vdW-DF-C09 predicts that the (10-10) surface of trigonal MgSn2Br6 in P-31m (18.2 Å film) has a calculated smallest direct gap of 2.065 eV.
DFT (PBE) predicts that a 2D sheet of orthorhombic WMoO6 in Pmc21 (1 layer) has a calculated smallest direct gap of 2.113 eV.
DFT (PBEsol) gives the (100) surface of monoclinic Al4N3F3 in C2 (16.4 Å film) a calculated smallest direct gap of 1.640 eV.
HSE06 hybrid DFT gives GaAl3O6 in R-3 a calculated smallest direct gap of 6.882 eV. As measured, GaAl3O6 (alloy, R-3c) has a band gap of 7.88 eV (film, XPS energy-loss onset).
r2SCAN+rVV10 predicts that a 2D sheet of rhombohedral GeSb2Te4 in R3m (2 layers) (remark: doubtful: the gap is so narrow that the bands may be crossed or inverted) has a calculated smallest direct gap of 0.099 eV.
DFT (PBE) predicts that the (010) surface of wolframite-type MgWO4 in P2/c (17.3 Å film) has a calculated smallest direct gap of 3.456 eV. When bulk MgWO4 (wolframite, monoclinic, P2/c) is measured, the band gap is 4.06 eV.
DFT (PBEsol) predicts that the (11-20) surface of In5PAs4 in R3m (6.4 Å film) has a calculated smallest direct gap of 0.733 eV.
PBE0@PBE predicts that a 2D sheet of rhombohedral BiSbTe3 in R3m (1 layer) has a calculated smallest direct gap of 1.937 eV.